| Formula | Space group | Functional | Cell volume per atom [Å³ per atom] | expt. |
|---|---|---|---|---|
| SiS$_{2}$ (silicon disulfide) | P4$_{2}$/nmc, No. 137 | LDA+SOC | 19.8 | SiS2 (I-42d): volume 21.34 Å³/atom (diffraction) |
| MgTiO$_{3}$ (magnesium metatitanate) | C2/c, No. 15 | SevenNet-0 (machine-learned potential) | 11.9 | MgTiO3 (R-3): volume 10.25 Å³/atom (diffraction) |